First-principles data

Task: estimate the r²SCAN+rVV10 result for ZrS₂ monolayer in contact with Al(100).
Answer: work per unit area to rigidly separate the interface 0.534 J/m², interface distance d 2.62 Å, work function Φ of the contact 4.45 eV and change in E_vac after adding the 2D layer 0.862 eV

Q: What does r²SCAN+rVV10 with HSE06 band edges give for tetragonal CuInS₂(110) on a cubic TbNiSb(110) substrate (remark: 4f levels left out)?
A: The barrier height for holes going from CuInS₂ to TbNiSb is -0.745 eV and the barrier height for electrons going from TbNiSb to CuInS₂ is -0.00444 eV.

Q: What does r²SCAN+rVV10 give for cubic CaF₂(110) grown on hexagonal GaN(11-20), coincidence cell 3?
A: The work of separation (WoS) is 0.832 J/m², the minimum atom–atom distance between film and substrate is 1.90 Å and the interface dipole barrier is -2.17 eV.

Task: estimate the r²SCAN with HSE06 band edges result for Er on GaP(110) (remark: this method failed a lab check: a barrier's change between two contacts on one III–V crystal; this method failed a lab check: a barrier's change between two nitrides or other such compounds on Si or Ge; 4f levels left out).
Answer: electron barrier height 1.00 eV and hole barrier height 1.23 eV

Q: What does r²SCAN+rVV10 give for cubic InAs(110) grown on monoclinic ZrS₃(001)?
A: The work of separation (WoS) is 0.226 J/m², the minimum atom–atom distance between film and substrate is 2.29 Å and the interface dipole barrier is -0.728 eV.

Q: What does r²SCAN+rVV10 with HSE06 band edges give for orthorhombic MoO₃(100) on an orthorhombic Na₂S₅(011) substrate?
A: The barrier height for holes going from MoO₃ to Na₂S₅ is -2.29 eV and the barrier height for electrons going from Na₂S₅ to MoO₃ is -1.87 eV.

Q: What does r²SCAN with HSE06 band edges give for Ta on BAs(001) (remark: this method failed a lab check: a barrier's change between two contacts on one III–V crystal; this method failed a lab check: a barrier's change between two nitrides or other such compounds on Si or Ge)?
A: The electron barrier height is 0.682 eV and the hole barrier height is 1.08 eV.

Task: estimate the r²SCAN+rVV10 result for cubic KBr(100) grown on cubic SiC₂N₄(100).
Answer: work of separation (WoS) 0.593 J/m², minimum atom–atom distance between film and substrate 2.34 Å and interface dipole barrier -2.49 eV

Task: estimate the r²SCAN+rVV10 with HSE06 band edges result for rhombohedral MnTiO₃(0001) with a fcc Au(111) overlayer (remark: this method failed a lab check: a barrier's change between two metals on one substrate).
Answer: electron barrier height 2.30 eV and hole barrier height 1.05 eV

Task: estimate the r²SCAN+rVV10 result for X₁-La₂SiO₅(10-1) grown on wurtz-kesterite Ag₂ZnSiS₄(010).
Answer: work of separation (WoS) 0.556 J/m², minimum atom–atom distance between film and substrate 1.92 Å and interface dipole barrier -0.881 eV

Task: estimate the r²SCAN+rVV10 with HSE06 band edges result for tetragonal PdS(100) with a tetragonal Ti₅Si₄(001) overlayer (remark: this method failed a lab check: a barrier's change between two metals on one substrate).
Answer: electron barrier height -0.212 eV and hole barrier height 1.09 eV

Task: estimate the r²SCAN+rVV10 result for monoclinic La₂Si₂O₇(100) grown on orthorhombic CaBr₂(100).
Answer: work of separation (WoS) 0.704 J/m², minimum atom–atom distance between film and substrate 2.22 Å and interface dipole barrier -3.22 eV

Task: estimate the r²SCAN+rVV10 result for rhombohedral Ti₈C₅(01-12) grown on PuBr3-type DyCl₃(001).
Answer: minimum atom–atom distance between film and substrate 2.41 Å and interface dipole barrier -0.699 eV

Task: estimate the r²SCAN+rVV10 result for R32 Ni3S2(10-11) on I4/mmm Ba3In2O6(001) (remark: this method failed a lab check: work of separation).
Answer: work of separation (WoS) 1.39 J/m²

Task: estimate the HSE06 + spin-orbit coupling result for GaAs/In0.3125Ga0.6875As0.8125P0.1875 on GaAs(001).
Answer: barrier height for electrons going from GaAs to In₀.₃₁₂₅Ga₀.₆₈₇₅As₀.₈₁₂₅P₀.₁₈₇₅ -0.175 eV, barrier height for holes going from GaAs to In₀.₃₁₂₅Ga₀.₆₈₇₅As₀.₈₁₂₅P₀.₁₈₇₅ -0.0375 eV, calculated Eg(GaAs) 1.30 eV and calculated Eg(In₀.₃₁₂₅Ga₀.₆₈₇₅As₀.₈₁₂₅P₀.₁₈₇₅) 1.09 eV

Q: What does r²SCAN+rVV10 give for cubic MgSe₂(100) grown on hexagonal CdSe(10-10)?
A: The work of separation (WoS) is 0.385 J/m², the minimum atom–atom distance between film and substrate is 2.80 Å and the interface dipole barrier is -0.128 eV.

Q: What does DFT-r2SCAN give for Hf (Fm-3m)?
A: The E_f is 0.09 eV atom⁻¹.

Q: What does r²SCAN+rVV10 give for monoclinic Ba₂GeTe₂Se₂ (P2₁/m)?
A: The volume per atom is 33.8 Å3/atom.
Experimentally, it has a volume of 33.13 Å³/atom (diffraction).

Q: What does r²SCAN+rVV10 give for Fm-3m Pd(100) on Pa-3 MgSe2(100) (remark: this method failed a lab check: work of separation)?
A: The work of separation (WoS) is 2.03 J/m².

Q: What does r²SCAN+rVV10 with HSE06 band edges give for orthorhombic InSbS₃(001) with a hexagonal Ru(0001) overlayer (remark: this method failed a lab check: a barrier's change between two metals on one substrate)?
A: The electron barrier height is 0.208 eV and the hole barrier height is 1.94 eV.

Task: estimate the r²SCAN+rVV10 result for bcc Nb(100) grown on cubic CaO(100) (remark: this method failed a lab check: work of separation).
Answer: work of separation (WoS) 2.30 J/m²

Q: What does r²SCAN+rVV10 give for cubic Ca(100) grown on cubic CsCl(110)?
A: The minimum atom–atom distance between film and substrate is 2.91 Å.

Q: What does HSE06 + spin-orbit coupling give for the junction between Ge and GaAs₀.₃₁₂₅P₀.₄₃₇₅Sb₀.₂₅, strained to Ge (110)?
A: The barrier height for holes going from Ge to GaAs₀.₃₁₂₅P₀.₄₃₇₅Sb₀.₂₅ is 0.412 eV, the calculated Eg(Ge) is 0.716 eV and the calculated Eg(GaAs₀.₃₁₂₅P₀.₄₃₇₅Sb₀.₂₅) is 1.41 eV.

Q: What does r²SCAN+rVV10 give for cubic NbN(100) grown on cubic AlSb(100) (remark: this method failed a lab check: work of separation)?
A: The work of separation (WoS) is 1.31 J/m².